DFT results

[GGA-PBEsol] CaHgF4 (P4/mmm) (remark: without LO-TO splitting): highest phonon wavenumber at q = 0 (without LO–TO splitting) = 375 cm^-1
[r²SCAN+D3(BJ)] 1T-SnSe2 (P-3m1) (remark: doubtful): lattice thermal conductivity parallel to c (300 K) = 1.413 W m⁻¹ K⁻¹ [expt.: thermal conductivity = 0.9 W/(m K) (single crystal, along c, 300 K, laser flash)]